Computed values

A nanosheet of BiSb5Te9 (space group Cm, no. 8) (1L) was studied in PBE+D3(BJ), where its cleavage energy equals 0.45 J/m².
A (10-11) slab of AuInSn (space group R-3m, no. 166) (t_film = 8.0 Å) was studied in PBEsol, where its density of states within about 0.2 eV of the Fermi level equals 0.342 states/eV per atom.
Within SevenNet-0 (machine-learned potential), scheelite LaNbO4 is found to have a volume of 14.5 Å³ per atom. In experiments on LaNbO4 (C2/c), the volume is 13.85 Å³/atom (diffraction).
ordered Sn0.25Si0.25Ge0.5 (space group I-42d, no. 122) was studied in r2SCAN, where its theoretical widest gap near the Fermi level equals 0.649 eV and its theoretical gap between filled and empty levels equals 0.649 eV.